HfSi3C4 (P3m1, no. 156) (pressure: 15 GPa) was studied in DFT (r2SCAN) (remark: doubtful), where its effective mass of electrons equals 0.79 m_e. Within DFT (PBEsol), Nb5V2C3N4 (Imm2, no. 44) (+1.2% (001) biaxial strain) is found to have an average volume per atom of 10 Å^3/atom. HfZrS4 (P2/m, no. 10) (-2% (100) biaxial strain) was studied in PBE+D3(BJ), where its frequency of the lowest Γ-point optical mode (negative values denote imaginary frequencies) equals 67.42 cm⁻¹. EuOs4Sb12 (Im-3) (+3% uniaxial strain along [111]) was studied in DFT (PBE), where its lattice constant a equals 9.471 angstrom, its calculated density equals 9.290 g/cm3, its average nearest-neighbor distance equals 2.707 angstrom, its shortest Sb–neighbor distance in the first coordination shell equals 2.655 angstrom, its longest Sb bond length in the first coordination shell equals 3.039 angstrom and its mean transverse normal strain equals -0.920 %. As measured, unstrained EuOs4Sb12 (Im-3) has a = 9.325 Å (single crystal, 296 K, single-crystal X-ray diffraction).